First-principles data

Within DFT-r2SCAN, Ba2ScTaO6 (space group P4/mmm) (-1% uniaxial strain along [001]) is found to have a cell volume per atom of 14.0 A^3/atom.

Within DFT-r2SCAN, Pt8Cu (space group I4/mmm) is found to have a cell volume per atom of 14.9 A^3/atom.

monoclinic HfK<sub>2</sub>Li<sub>2</sub>S<sub>4</sub> (space group C2/m, no. 12) was studied in PET-OMat-S+D3(BJ) (machine-learned potential), where its cell volume per atom equals 20.5 A^3/atom.

Within DFT-r2SCAN, monoclinic GePdPtSi (space group Pm, no. 6) is found to have a cell volume per atom of 15.6 A^3/atom.

Within DFT-r2SCAN, monoclinic BaCl<sub>2</sub>HgO<sub>2</sub>Pb (space group Cm, no. 8) is found to have a cell volume per atom of 23.6 A^3/atom.

Within DFT (LDA), cubic AlFeOsTi (space group F-43m, no. 216) (under biaxial strain of +1.2% in the (001) plane) is found to have a cell volume per atom of 12.9 A^3/atom.

Within DFT-PBEsol, cubic La<sub>2</sub>Ni<sub>2</sub>O<sub>7</sub> (space group Fd-3m, no. 227) is found to have a cell volume per atom of 11.9 A^3/atom.

Within DFT-PBEsol, hexagonal Ni<sub>2</sub>SbZr (space group P6<sub>3</sub>/mmc, no. 194) is found to have a cell volume per atom of 15.5 A^3/atom.

Within DFT-r2SCAN, monoclinic AgAu<sub>6</sub>Ta (space group C2/m, no. 12) is found to have a cell volume per atom of 17.4 A^3/atom.

Within CHGNet 0.3.0 (machine-learned potential), cubic Li<sub>3</sub>N (space group Pm-3m, no. 221) is found to have a cell volume per atom of 15.2 A^3/atom. Experiment gives Li3N (P6/mmm) a volume of 11.36 Å³/atom (diffraction).

Within DFT (LDA), rhombohedral CuInSn<sub>6</sub> (space group R-3, no. 148) (uniaxial [1-100] strain of -2.4%) is found to have a cell volume per atom of 25.0 A^3/atom.

Within SCAN, AlB2-type B<sub>2</sub>Zr (uniaxial [1-100] strain of -3%) is found to have a cell volume per atom of 10.0 A^3/atom. In the lab, unstrained B2Zr (P6/mmm) shows a volume of 10.18 Å³/atom (diffraction).

Within DFT-r2SCAN, cubic Co<sub>4</sub>N<sub>12</sub>OP<sub>6</sub> (space group I-43m, no. 217) (remark: not the ground state) is found to have a cell volume per atom of 11.1 A^3/atom.

Within SevenNet-l3i5 (machine-learned potential), Ba2SnSe2S2 (space group P21/m) is found to have a cell volume per atom of 32.7 A^3/atom.

tetragonal AlCo<sub>4</sub>Ti<sub>3</sub> (space group P4/mmm, no. 123) was studied in EAM (force field), where its cell volume per atom equals 14.0 A^3/atom.

Al8As3Sb5 (space group R3m) (at 8 GPa) was studied in DFT-PBEsol, where its cell volume per atom equals 24.1 A^3/atom.

Within DFT-HSE06, tetragonal HgSe<sub>4</sub>Zn<sub>3</sub> (space group I-42m, no. 121) is found to have a cell volume per atom of 24.6 A^3/atom.

orthorhombic Bi<sub>2</sub>GeO<sub>5</sub> (space group Cmc2<sub>1</sub>, no. 36) (under biaxial strain of -2% in the (100) plane) was studied in DFT-r2SCAN, where its cell volume per atom equals 14.3 A^3/atom. Experimentally, unstrained Bi2GeO5 (Cmc21) has a volume of 14.46 Å³/atom (diffraction).

Within DFT-r2SCAN, tetragonal Ag<sub>2</sub>Ge<sub>2</sub>Sm (space group I4/mmm, no. 139) is found to have a cell volume per atom of 20.6 A^3/atom.

Within DFT-PBEsol, orthorhombic Pd<sub>2</sub>Pt<sub>6</sub>Si (space group Immm, no. 71) (uniaxial [010] strain of -1%) is found to have a cell volume per atom of 14.5 A^3/atom.

Within PET-OMat-S (machine-learned potential), monoclinic As<sub>6</sub>B<sub>4</sub>GaIn (space group Cm, no. 8) (uniaxial [001] strain of -3%) is found to have a cell volume per atom of 17.1 A^3/atom.

Within PET-OMAD-S (machine-learned potential), trigonal Al<sub>5</sub>As<sub>4</sub>InP<sub>2</sub> (space group P3m1, no. 156) (pressure: 2 GPa) is found to have a cell volume per atom of 22.2 A^3/atom.

trigonal Co<sub>2</sub>Mo<sub>3</sub>V<sub>4</sub> (space group P-3m1, no. 164) (pressure: 8 GPa) was studied in PET-OMat-S (machine-learned potential), where its cell volume per atom equals 13.1 A^3/atom.

Within DFT-PBEsol, tetragonal Ba<sub>3</sub>YZn<sub>4</sub> (space group P4/mmm, no. 123) is found to have a cell volume per atom of 28.7 A^3/atom.